Calculated properties

| crystal | space group | system | functional | remark | static dielectric constant κ | observed |
|---|---|---|---|---|---|---|
| Sr₅AsP₇ | Cm | - | DFT (r2SCAN) | - | 17 | - |
| Hf₃SnO₈ | Immm | - | DFT (r2SCAN) | doubtful: two programs disagree under PBEsol | 22 | Hf3SnO8 (alloy, Pbcn): static permittivity = 13 (dielectric measurement) |
| α-zinc pyrovanadate | - | under +2.25% shear between [010] and [100] | DFT (r2SCAN) | - | 9 | unstrained Zn2V2O7 (C2/c): static permittivity = 9.67 (polycrystal, microwave dielectric measurement) |
| Ba₄SbICl₄ | Cm | under uniaxial strain of +1.5% in the [010] direction | DFT (r2SCAN) | - | 9 | - |
| In₃AlP₃As | Amm2 | - | DFT (r2SCAN) | - | 12 | - |
| Sr2Lu2Cu2Se3S3 | Cm | - | DFT (PBEsol) | doubtful | 16 | - |
| SiO2 | Cc | +1.6% biaxial strain in the (010) plane | r2SCAN+D4 | - | 4 | unstrained SiO2 (amorphous, fused silica): static permittivity = 3.78 |
| Sr2Y3ScO8 | Pmn21 | - | DFT (PBEsol) | - | 21 | - |
| Na₂Ga₂OSe₃ | C2 | - | DFT (PBEsol) | - | 11 | - |
| AcSCl | F4̄3m | +1% (111) biaxial strain, out-of-plane dimension fixed | DFT (r2SCAN) | - | 13 | - |
| ZnSnSe₃ | R3̄ | - | DFT (r2SCAN) | doubtful | 13 | - |
| FrAu₂CuSe₂ | C2/m | - | DFT (PBEsol) | - | 9 | - |
| dipotassium ditelluride | Pbam | -2.4% (001) biaxial strain, out-of-plane dimension fixed | DFT (r2SCAN) | doubtful | 13 | - |
| hafnium zirconate | Pmn2₁ | under uniaxial strain of -3% in the [100] direction | DFT (PBEsol) | - | 25 | Hf0.5Zr0.5O2 (alloy, mixed orthorhombic/tetragonal): static permittivity = 36 (298 K, 10 nm ALD film, oxygen-rich (10 s ozone dose), 1 kHz, zero bias, small-signal capacitance) |
| ZrTi2O6 | Cm | at 10 GPa | DFT (PBEsol) | - | 31 | - |
| YInNb₂O₈ | P2 | - | DFT (PBEsol) | - | 25 | - |